At the r2SCAN+U level, cesium cadmium bromide in P6₃/mmc, no. 194 shows a net magnetic moment of 0.0 μB per atom.

At the the RPA on a second structure type (on r2SCAN's orbitals) level, half-Heusler ZrIrAs in F-43m shows a relative energy of the ZrBeSi-type form by the RPA of 231 meV per atom and an absolute RPA energy difference from the ZrBeSi-type form of 231 meV per atom.

According to G0W0 from r2SCAN (with r2SCAN's spin-orbit coupling added), BBaNaS₃ in C2/m, no. 12 has a calculated least direct gap by G0W0 with spin-orbit coupling of 4.34 eV and a calculated excess of the least direct gap over the band gap by G0W0 with spin-orbit coupling of 0.26 eV.

At the r2SCAN+U level, FeTi2O5 in Cmcm shows a largest atomic moment of 3.40 μB, a magnetisation of 0.00 T and a lead of parallel spins over the best other order of -13 meV per magnetic atom.

According to r2SCAN+rVV10, AgRb₂Se₄V in Fddd, no. 70 has a shear modulus of 8 GPa and a Young's modulus of 22 GPa.

According to DFT-r2SCAN, the (110) facet of GaO₆TaTi in P4₂nm, no. 102 has an ionization potential of 7.9 eV.

At the r2SCAN+DMFT at 600 K with a fixed double counting, paramagnetic level, Ni2Ga2Si in P-3m1 shows a paramagnet's gap by DMFT of 0.0 eV, a mass enhancement by DMFT of 1.11, an electronic heat capacity coefficient γ by DMFT, per formula unit of 2.8 mJ/(mol K²), a largest instantaneous local moment along one axis by DMFT of 0.96 μB and a paramagnet's largest lasting local moment along one axis by DMFT of 0.00 μB.

According to DFT-r2SCAN, the (103) facet of ThCr2Si2-type Co₂LaSi₂ has a work function of 3.6 eV.

According to DFT-r2SCAN, the (100) facet of Co₂GeSc₆ in Immm, no. 71 (NM calculation) has a work function of 2.8 eV.

According to DFT-HSE06, As₄GeSe₈ in F4̄3m, no. 216 has a calculated least direct gap of 1.49 eV.

At the DFT-HSE06 level, monoclinic strontium aluminate shows a calculated least direct gap of 6.04 eV. In experiments on it, the optical gap is 6.5 eV (onset of fundamental absorption in VUV spectra).

At the DFT-r2SCAN level, Cr₄Se₈Si in F4̄3m, no. 216 shows a net magnetic moment of 0.0 μB per atom.

According to DFT-HSE06, As₂Cd₂Sr in P3̄m1, no. 164 has a bulk modulus in HSE06 of 51.6 GPa, a shear modulus in HSE06 of 32 GPa and a Young's modulus in HSE06 of 81 GPa.

According to r2SCAN+rVV10, Br₂ClY in C2/m, no. 12 has a shear modulus of 6 GPa and a Young's modulus of 15 GPa.

At the DFT-r2SCAN level, the (302) facet of Mn₃S₄Se₂ in P2₁/c, no. 14 shows a surface energy of 0.6 J/m².

At the r2SCAN+U level, O₃SmV in Pnma, no. 62 shows a density of 7.12 g/cm³. In experiments on it, the density is 7.03 g/cm³ (perovskite, from unit-cell volume).

According to DFT-r2SCAN, BaCsI₃ in Pnma, no. 62 has a formation energy of -2.0 eV per atom.

At the DFT-r2SCAN level, the (001) surface of K3AlO3 in C2/m shows a surface energy of 0.6 J/m².

According to r2SCAN+U, Fe8O9 in P-1 has a calculated least direct gap of 1.34 eV.

At the RPBE level, Ba₂MgTe₃ in Pnma, no. 62 (compare: mixture) shows a volume in RPBE of 39.93 Å³ per atom and a formation energy in RPBE of -1.489 eV per atom.

At the DFT-r2SCAN level, C₂FeLa in Amm2, no. 38 shows a volume of 14 Å³ per atom.

At the DFT-HSE06 level, ordered ZnSnSb₀.₅P₁.₅ in C2, no. 5 shows a volume of 25 Å³ per atom.

According to DFT-r2SCAN, the (011̄8) facet of ordered In₀.₅Ga₀.₅As₀.₅P₀.₅ in R3m, no. 160 has a surface energy of 0.7 J/m².

According to DFT-r2SCAN, CeSnZn in P6₃/mmc, no. 194 has a volume of 26 Å³ per atom.